{"formula": "LiBO2", "sg": "P21/c", "case": "temperature: 300", "xc": "Boltzmann equation in PET-MAD, on a structure that the potential relaxed and DFT didn't", "direction-averaged lattice thermal conductivity at 300 K from the phonon BTE with a machine-learning interatomic potential [W m-1 K-1]": 8.23, "phonon thermal conductivity in the direction of highest conductivity at 300 K from Boltzmann transport calculations with an ML potential [W m-1 K-1]": 11.72, "min. principal κ_L (300 K, BTE, MLIP) [W m-1 K-1]": 3.83, "ratio of maximum to minimum directional lattice thermal conductivity at 300 K from the Boltzmann transport equation with a machine learning interatomic potential": 3.06, "average isotopically pure lattice thermal conductivity at 300 K (BTE, machine-learning potential) [W m-1 K-1]": 8.42, "MLIP-predicted mean relative line width of the phonon modes at 300 K from the Peierls-Boltzmann equation [%]": 2.8}
{"formula": "TlBr3 (thallium bromide)", "sg": "I4_132, No. 214", "case": "temperature: 300", "xc": "Boltzmann equation in PET-MAD (on a structure that the potential relaxed and DFT didn't)", "direction-averaged lattice thermal conductivity at 300 K from the phonon BTE with a machine-learning interatomic potential [W m-1 K-1]": 0.30, "phonon thermal conductivity in the direction of highest conductivity at 300 K from Boltzmann transport calculations with an ML potential [W m-1 K-1]": 0.30, "min. principal κ_L (300 K, BTE, MLIP) [W m-1 K-1]": 0.30, "ratio of maximum to minimum directional lattice thermal conductivity at 300 K from the Boltzmann transport equation with a machine learning interatomic potential": 1.00, "average isotopically pure lattice thermal conductivity at 300 K (BTE, machine-learning potential) [W m-1 K-1]": 0.30, "MLIP-predicted mean relative line width of the phonon modes at 300 K from the Peierls-Boltzmann equation [%]": 7.7}
{"formula": "Na2Ti2TeO8", "sg": "C2/m, No. 12", "case": "temperature: 300", "xc": "Boltzmann equation in PET-MAD, on a structure that the potential relaxed and DFT didn't", "direction-averaged lattice thermal conductivity at 300 K from the phonon BTE with a machine-learning interatomic potential [W m-1 K-1]": 4.26, "phonon thermal conductivity in the direction of highest conductivity at 300 K from Boltzmann transport calculations with an ML potential [W m-1 K-1]": 6.39, "min. principal κ_L (300 K, BTE, MLIP) [W m-1 K-1]": 1.90, "ratio of maximum to minimum directional lattice thermal conductivity at 300 K from the Boltzmann transport equation with a machine learning interatomic potential": 3.37, "average isotopically pure lattice thermal conductivity at 300 K (BTE, machine-learning potential) [W m-1 K-1]": 4.28, "MLIP-predicted mean relative line width of the phonon modes at 300 K from the Peierls-Boltzmann equation [%]": 3.0}
{"formula": "LaYO3", "sg": "R3c", "case": "temperature: 300", "xc": "Boltzmann equation in PET-MAD, on a structure that the potential relaxed and DFT didn't", "direction-averaged lattice thermal conductivity at 300 K from the phonon BTE with a machine-learning interatomic potential [W m-1 K-1]": 6.92, "phonon thermal conductivity in the direction of highest conductivity at 300 K from Boltzmann transport calculations with an ML potential [W m-1 K-1]": 7.23, "min. principal κ_L (300 K, BTE, MLIP) [W m-1 K-1]": 6.29, "ratio of maximum to minimum directional lattice thermal conductivity at 300 K from the Boltzmann transport equation with a machine learning interatomic potential": 1.15, "average isotopically pure lattice thermal conductivity at 300 K (BTE, machine-learning potential) [W m-1 K-1]": 6.92, "MLIP-predicted mean relative line width of the phonon modes at 300 K from the Peierls-Boltzmann equation [%]": 2.4}
{"formula": "alpha-As2Te3", "sg": "C2/m", "case": "temperature: 300", "xc": "Boltzmann equation in PET-MAD (on a structure that the potential relaxed and DFT didn't)", "direction-averaged lattice thermal conductivity at 300 K from the phonon BTE with a machine-learning interatomic potential [W m-1 K-1]": 1.30, "phonon thermal conductivity in the direction of highest conductivity at 300 K from Boltzmann transport calculations with an ML potential [W m-1 K-1]": 3.00, "min. principal κ_L (300 K, BTE, MLIP) [W m-1 K-1]": 0.40, "ratio of maximum to minimum directional lattice thermal conductivity at 300 K from the Boltzmann transport equation with a machine learning interatomic potential": 7.83, "average isotopically pure lattice thermal conductivity at 300 K (BTE, machine-learning potential) [W m-1 K-1]": 1.30, "MLIP-predicted mean relative line width of the phonon modes at 300 K from the Peierls-Boltzmann equation [%]": 2.2, "experimental value": "thermal conductivity = 2.5 W/(m K) (298 K)"}
{"formula": "HgB2O3F2", "sg": "Cm, No. 8", "case": "temperature: 300", "xc": "Boltzmann equation in PET-MAD, on a structure that the potential relaxed and DFT didn't", "direction-averaged lattice thermal conductivity at 300 K from the phonon BTE with a machine-learning interatomic potential [W m-1 K-1]": 4.88, "phonon thermal conductivity in the direction of highest conductivity at 300 K from Boltzmann transport calculations with an ML potential [W m-1 K-1]": 7.12, "min. principal κ_L (300 K, BTE, MLIP) [W m-1 K-1]": 2.66, "ratio of maximum to minimum directional lattice thermal conductivity at 300 K from the Boltzmann transport equation with a machine learning interatomic potential": 2.67, "average isotopically pure lattice thermal conductivity at 300 K (BTE, machine-learning potential) [W m-1 K-1]": 4.94, "MLIP-predicted mean relative line width of the phonon modes at 300 K from the Peierls-Boltzmann equation [%]": 2.2}
{"formula": "LiAsTeS", "sg": "P2_1/m, No. 11", "case": "temperature: 300", "xc": "Boltzmann equation in PET-MAD (on a structure that the potential relaxed and DFT didn't)", "direction-averaged lattice thermal conductivity at 300 K from the phonon BTE with a machine-learning interatomic potential [W m-1 K-1]": 2.90, "phonon thermal conductivity in the direction of highest conductivity at 300 K from Boltzmann transport calculations with an ML potential [W m-1 K-1]": 6.00, "min. principal κ_L (300 K, BTE, MLIP) [W m-1 K-1]": 1.00, "ratio of maximum to minimum directional lattice thermal conductivity at 300 K from the Boltzmann transport equation with a machine learning interatomic potential": 6.01, "average isotopically pure lattice thermal conductivity at 300 K (BTE, machine-learning potential) [W m-1 K-1]": 3.00, "MLIP-predicted mean relative line width of the phonon modes at 300 K from the Peierls-Boltzmann equation [%]": 1.8}
{"formula": "TaO2Cl", "sg": "Cmcm, No. 63", "case": "temperature: 300", "xc": "Boltzmann equation in PET-MAD, on a structure that the potential relaxed and DFT didn't", "direction-averaged lattice thermal conductivity at 300 K from the phonon BTE with a machine-learning interatomic potential [W m-1 K-1]": 6.05, "average isotopically pure lattice thermal conductivity at 300 K (BTE, machine-learning potential) [W m-1 K-1]": 6.07, "MLIP-predicted mean relative line width of the phonon modes at 300 K from the Peierls-Boltzmann equation [%]": 5.1, "MLIP-BTE fraction of phonon thermal conductivity arising from intermode tunneling at 300 K [%]": 5, "τ_4ph⁻¹/τ_tot⁻¹ for heat-carrying phonons at T = 300 K (machine-learned potential, Boltzmann equation) [%]": 13, "phonon mean free path at which the normalized cumulative κ_L reaches 0.5 (BTE with an MLFF, T = 300 K) [nm]": 17.4}
{"formula": "TlRh2SbO6", "sg": "R-3, No. 148", "case": "temperature: 300", "xc": "Boltzmann equation in PET-MAD, on a structure that the potential relaxed and DFT didn't", "direction-averaged lattice thermal conductivity at 300 K from the phonon BTE with a machine-learning interatomic potential [W m-1 K-1]": 12.08, "phonon thermal conductivity in the direction of highest conductivity at 300 K from Boltzmann transport calculations with an ML potential [W m-1 K-1]": 17.96, "min. principal κ_L (300 K, BTE, MLIP) [W m-1 K-1]": 0.31, "ratio of maximum to minimum directional lattice thermal conductivity at 300 K from the Boltzmann transport equation with a machine learning interatomic potential": 57.32, "average isotopically pure lattice thermal conductivity at 300 K (BTE, machine-learning potential) [W m-1 K-1]": 12.37, "MLIP-predicted mean relative line width of the phonon modes at 300 K from the Peierls-Boltzmann equation [%]": 3.0}
{"formula": "Cs2MgI2Br2", "sg": "I4/mmm, No. 139", "case": "temperature: 300", "xc": "Boltzmann equation in PET-MAD, on a structure that the potential relaxed and DFT didn't", "direction-averaged lattice thermal conductivity at 300 K from the phonon BTE with a machine-learning interatomic potential [W m-1 K-1]": 0.69, "phonon thermal conductivity in the direction of highest conductivity at 300 K from Boltzmann transport calculations with an ML potential [W m-1 K-1]": 0.85, "min. principal κ_L (300 K, BTE, MLIP) [W m-1 K-1]": 0.37, "ratio of maximum to minimum directional lattice thermal conductivity at 300 K from the Boltzmann transport equation with a machine learning interatomic potential": 2.30, "average isotopically pure lattice thermal conductivity at 300 K (BTE, machine-learning potential) [W m-1 K-1]": 0.69, "MLIP-predicted mean relative line width of the phonon modes at 300 K from the Peierls-Boltzmann equation [%]": 8.0}
{"formula": "dzharkenite (FeSe2)", "case": "temperature: 300", "xc": "Boltzmann equation in PET-MAD, on a structure that the potential relaxed and DFT didn't", "direction-averaged lattice thermal conductivity at 300 K from the phonon BTE with a machine-learning interatomic potential [W m-1 K-1]": 23.22, "phonon thermal conductivity in the direction of highest conductivity at 300 K from Boltzmann transport calculations with an ML potential [W m-1 K-1]": 23.22, "min. principal κ_L (300 K, BTE, MLIP) [W m-1 K-1]": 23.22, "ratio of maximum to minimum directional lattice thermal conductivity at 300 K from the Boltzmann transport equation with a machine learning interatomic potential": 1.00, "average isotopically pure lattice thermal conductivity at 300 K (BTE, machine-learning potential) [W m-1 K-1]": 28.09, "MLIP-predicted mean relative line width of the phonon modes at 300 K from the Peierls-Boltzmann equation [%]": 0.2, "experimental value": "FeSe2 (Pnnm): thermal conductivity = 7.96 W/(m K) (polycrystal, 99.7% dense, 300 K, less the electrons' part, laser flash)"}